[HSE06] Li4Cu2S3 (space group Fmmm): calculated Eg^dir = 2.64 eV
[r2SCAN] VIn3Se4 (space group No. 217): ρ_calc = 5.23 g/cm^3, formation energy ΔEcp relative to the most competing phases = 232 meV atom⁻¹, cohesive energy (E_coh) = 3.29 eV atom⁻¹
[HSE06+D3] Hg2ICl (space group I4mm): formation energy = -0.5 eV atom⁻¹
[r2SCAN] Ga4Ti2Zr (space group No. 139): ρ_calc = 6.68 g/cm^3, formation energy ΔEcp relative to the most competing phases = -6 meV atom⁻¹, cohesive energy (E_coh) = 4.36 eV atom⁻¹, total density of states (TDOS) at EF = 0.62 per eV per atom
[r2SCAN] SnLi (space group No. 51): planar-surface αs = 25 %, localized surface plasmon resonance quality factor −ε1/ε2 at 800 nm = 0.28, reflectivity at 800 nm = 73 %, daylight transmittance at a film thickness of 10 nm = 19 %, ΔR between polarizations at 800 nm = 37 points, second-highest principal plasma energy divided by the highest = 0.70
[r²SCAN, of the electrons alone, at long wavelengths] ZnPd(CN)4 (space group I-4m2): index of refraction = 1.665, n_max − n_min = 0.269
[PBEsol] TaLi2H5 (space group No. 166): electron-phonon resistivity at room temperature along the direction of highest conductivity = 53.13 micro-ohm cm, resistivity anisotropy ρ_max/ρ_min = 29.38, phonon-limited electrical resistivity at 77 K from the Ziman formula = 15.59 micro-ohm cm, phonon-limited (1/ρ)(dρ/dT) at room temperature = 0.38 % per K, Drude relaxation time at room temperature = 4.1 fs, ħω_p (PBEsol) = 3.89 eV
[HSE06] AsP (space group No. 12): calculated energy gap = 0.4 eV; vs experimental value: P0.5As0.5 (alloy, Cmce): band gap 0.26 eV (absorption edge from polarised infrared reflection)
[HSE06] orthorhombic ZrCaO3 (space group No. 62): εs = 38; vs experimental value: static permittivity 27 (ceramic, microwave frequency)
[r2SCAN] CuLa2Si3 (space group No. 187): ρ_calc = 5.49 g/cm^3, formation energy ΔEcp relative to the most competing phases = 97 meV atom⁻¹, cohesive energy (E_coh) = 5.01 eV atom⁻¹, total density of states (TDOS) at EF = 0.47 per eV per atom
[r²SCAN, from the optical spectrum] Al2PtLi (space group No. 225): plasma frequency of the Drude term = 7.14 eV
[HSE06] HfC2N4 (space group No. 224): calculated energy gap = 4.1 eV